Computed values

With DFT (r2SCAN), we obtain for V2W2CN3 in Pmm2 (-1% biaxial strain in the (001) plane) a density of electronic states g(E) within roughly 0.2 eV on either side of the Fermi level of 0.274 states/eV per atom. Calculations on CaSi2Tl2 in P4mm, no. 99 (biaxial ε∥ = +0.5%, (110) plane) with DFT-PBEsol yield a relative change in the (110) interplanar spacing of -0.301 %. With CHGNet 0.3.0 (machine-learned potential), we obtain for CuCl in Fm-3m a mean atomic volume of 16.7 Å^3/atom. Experiment gives CuCl (P63mc) a volume of 21.25 Å³/atom (diffraction). Calculations on cubic lead(II) fluoride (biaxial ε∥ = +1.5%, (111) plane) with GW (G₀W₀@PBE) yield a computed Eg (direct) of 6.545 eV. Measurements on unstrained PbF2 (Fm-3m) find a band gap of 5.84 eV (298 K, reflectance).